Crystal	Space group	System	Theory	Remark	Result	expt.
BaLu2S4	Amm2	-	HSE06	-	computed least direct gap 2.72 eV	-
K4MnOF4	P21/m	-	r2SCAN	-	computed least direct gap 2.39 eV	-
ordered Hf0.5Zr0.5O2	P-4m2	-	HSE06	-	computed least direct gap 6.06 eV; density 8.32 g/cm³; energy above competing phases 42 meV/atom	-
Dy2CoIrO6	P21/c	-	r2SCAN	4f levels left out	computed least direct gap 1.08 eV	-
BaCu2O4	Fmmm	-	r2SCAN	-	computed least direct gap 1.43 eV	-
Ca4Al2(CO3)(OH)12·5H2O	P1	-	HSE06	-	computed least direct gap 6.53 eV	-
Al4SiC4	P63mc	-	HSE06	-	computed least direct gap 2.66 eV	smallest direct gap 3.2 eV (hexagonal wurtzite-type Al4SiC4, phase modulated spectroscopic ellipsometry)
ordered ZnI0.5Cl0.5	P3m1	-	HSE06	-	computed least direct gap 3.10 eV	-
Ba2BiTe	P63/mmc	-	HSE06	-	computed least direct gap 1.25 eV	-
Li(NH3)Br	P21	-	HSE06	-	computed least direct gap 5.77 eV	-
V2O5 (vanadia)	C2/m	no spin	r2SCAN+rVV10	-	computed least direct gap 2.40 eV	V2O5 (Pmmn): smallest direct gap 2.3 eV (powder, diffuse reflectance)
Cs2PbSeBr6	I4/m	-	HSE06	-	computed least direct gap 1.76 eV	-
B2O3 (boric oxide)	Cc	-	HSE06	-	computed least direct gap 7.95 eV; density 1.84 g/cm³	B2O3 (amorphous, vitreous): density 1.844 g/cm³ (298 K)
KH2F3	P3121	-	HSE06	-	computed least direct gap 9.36 eV	-
TlLa2Cl7	C2/m	-	HSE06	-	computed least direct gap 4.68 eV; density 4.50 g/cm³	-
stishovite (SiO2)	P42/mnm	-	HSEsol	-	computed least direct gap 7.99 eV; density 4.36 g/cm³	optical gap 8.75 eV (single crystal, 290 K, optical absorption threshold), density 4.29 g/cm³ (stishovite, from X-ray cell)